Simulation summary

GW (G₀W₀@r²SCAN) gives Cd6S5Te in R3 (+0.5% uniaxial strain along [1-100]) a theoretical energy gap of 1.88 eV. r²SCAN+D3(BJ) gives AlAsIn3P3 in Cm an effective mass of electrons of 0.10 m0. rVV10 predicts that CO2 in R-3c (at 1 GPa) has an average volume per atom of 12.7 A^3/atom. As measured, CO2 (Pa-3) at ambient pressure has a volume of 14.82 Å³/atom (150 K, diffraction). PBEsol+DMFT predicts that MnFe in Pmma has a theoretical energy gap of 0.00 eV. GFN1-xTB (tight binding) gives CGe4Si3 in R3m (+1.5% biaxial strain in the (11-20) plane) an average volume per atom of 20.9 A^3/atom. DFT (r2SCAN) predicts that CoHfMnRh in F-43m has a net magnetic moment μ of 1.27 Bohr magnetons per atom. DFT (LDA) gives PbMoF6 in P312 (-3% uniaxial strain along [0001]) a maximum spin magnetic moment on a single atom of 1.626 Bohr magnetons. DFT (LDA) gives Lu3NbO7 in Pnma (remark: doubtful: it includes the strain energy of another functional's geometry) a formation energy of -3.69 eV/atom.